Benchmark for Ni(NO3)2 (Pa-3)

Volume
- calculated, r2SCAN+U: 11.3 Å³/atom
- calculated, GGA-PBEsol: 11.04 Å³/atom
- calculated, SevenNet-l3i5 (machine-learned potential): 11.88 Å³/atom
- calculated, r2SCAN+U+rVV10: 11.06 Å³/atom
- lab: 10.85 Å³/atom (diffraction)

Lattice constant a
- calculated, GGA-PBE: 7.5 Å
- calculated, GGA-PBEsol: 7.352 Å
- lab: 7.31 Å (diffraction)